Simulation summary

compound  symmetry  case  theory  remark  result  observed
Hf2 O8 Ti1 Zr1  I-4, tetragonal  neutral Hf on the Ti site (Hf$_\text{Ti}$), vs. pure elements, 48 atoms/cell  r2SCAN meta-GGA  doubtful  E$_{f}$ -1.0 eV  -
Ga4AsP3  P-43m  -  GFN1-xTB (tight binding)  -  cell volume per atom 23 Å³/atom  -
Si2CGe  P3m1  -  DFT (PBE)  -  cell length a 3.482 Å; lattice constant c 11.82 Å  -
(11-20)-oriented Ba1 Cd2 P2 surface  P-3m1, trigonal  8.9 Å thick film  DFT (PBE)  -  ionization potential (IP) 3.9 eV  -
B2 Co3 Ni1  Cmmm, orthorhombic  neutral Ni on the Co site (Ni$_\text{Co}$) (site 3 of 3), cell size N$_{atoms}$ = 36  DFT (PBEsol)  -  N(E) within ~0.4 eV of E$_{F}$ 0.977 states/eV per atom; spin polarization ratio near the Fermi energy -37.28 %; net spin magnetisation per cell 14.49 μB; maximum local spin moment 1.042 μB  -
Bi2 Sb2 Se3 Te3  C2/m, monoclinic  -  PBE+D3  without LO-TO splitting  highest Γ-point phonon frequency 175 cm⁻¹  -
La3AgGeS7  P63  -  PET-MAD-S 1.6+D3(BJ) (machine-learned potential)  -  cell volume per atom 23 Å³/atom  -
C1 Hf1 N1 Nb1  R3m, rhombohedral  neutral N vacancy (V$_\text{N}$), cell size N$_{atoms}$ = 28  r2SCAN meta-GGA  -  mean outward displacement of first-shell atoms from the defect site 0.057 Å; max. displacement of host atoms 0.078 Å  -
orthorhombic lanthanum scandate  Pnma, orthorhombic  -  r2SCAN+D3(BJ)-ATM  -  theoretical electronic band gap 4.5 eV  band gap = 6.0 eV (onset of optical conductivity)
(11-20)-oriented Al3 Cu1 surface  R-3m, rhombohedral  4.3 Å thick film  DFT (PBEsol)  -  theoretical electronic band gap 0.0 eV  -
Li2Mg4GaAg  P4/mmm  -  DFT-LDA  -  N(E) within ~0.4 eV of E$_{F}$ 0.253 states/eV per atom  -
TiVMnFe  P4mm  -  DFT (PBEsol)  -  cell length a 2.872 Å; lattice constant c 5.773 Å; density 7.306 g cm⁻³; mean nearest-neighbor separation 2.470 Å; smallest interatomic separation 2.440 Å  -
(11-20)-oriented ordered Ga$_{0.25}$In$_{0.75}$As surface  R3m, rhombohedral  6.5 Å thick film  DFT (PBE)  -  CBM depth below vacuum 4.4 eV  -
tantalum monoboride  Cmcm, orthorhombic  neutral Ta vacancy (V$_\text{Ta}$), cell size N$_{atoms}$ = 28  DFT (PBEsol)  -  mean outward displacement of first-shell atoms from the defect site -0.004 Å; max. displacement of host atoms 0.074 Å  -
CuAu-ordered InGaSb2  P-4m2  neutral Ga vacancy, 32-atom cell, from the pure elements  r2SCAN+D4  doubtful: it includes the strain energy of another functional's geometry  E$_{f}$ 2.9 eV  -
ZrTiS4  P21212  -  DFT (PBE)  -  cell length a 5.639 Å; lattice constant b 6.235 Å; lattice constant c 7.216 Å; density 3.499 g cm⁻³; mean nearest-neighbor separation 2.392 Å; average distance between Zr and its 6 nearest neighbours 2.560 Å  -
CuBiSCl2  Cmcm  -  DFT (PBE)  -  cell length a 4.078 Å; lattice constant b 13.10 Å; lattice constant c 8.451 Å; density 5.525 g cm⁻³; mean nearest-neighbor separation 2.555 Å; smallest interatomic separation 2.276 Å  a = 3.978, b = 12.763, c = 8.604 Å (orthorhombic Cmcm, precession-assisted 3D electron diffraction, on the paper's own axes)
Al4 Cu1 Ir2 Pt1  Pm, monoclinic  neutral Cu vacancy (V$_\text{Cu}$), vs. pure elements, 32 atoms/cell  DFT (PBE)  -  E$_{f}$ 0.7 eV  -
HfTiN  Cmmm  neutral Ti-on-Hf antisite, 24-atom cell, from the pure elements  r2SCAN+SOC  doubtful: it includes the strain energy of another functional's geometry  E$_{f}$ -0.1 eV  -
rock-salt YSb  Fm-3m  -  DFT (PBE)  -  N(E) within ~0.4 eV of E$_{F}$ 0.162 states/eV per atom  -
(0 0 1)-oriented ε-FeSi-type nickel monosilicide surface  -  4.5 Å thick film  r2SCAN meta-GGA  doubtful: it includes the strain energy of another functional's geometry  surface energy per unit area 1.1 J/m^2  -
SrCu2N2  P2/m  (110) surface, 12.5 Å film  DFT (PBEsol)  -  mean nearest-neighbor separation 1.978 Å; z$_{max}$ − z$_{min}$ of the slab's atomic positions 10.80 Å; smallest interatomic separation 1.791 Å  -
Bi1 Br2 P2 V1  Pm, monoclinic  2D form, 2-layer  PBE+D3(BJ)  doubtful  workfunction 5.4 eV  -
Hg1 S3 Zn2  P3m1, trigonal  -  DFT (PBEsol)  -  theoretical widest band gap in the vicinity of the Fermi level 0.373 eV; theoretical E$_{LUMO}$ − E$_{HOMO}$ 0.373 eV  -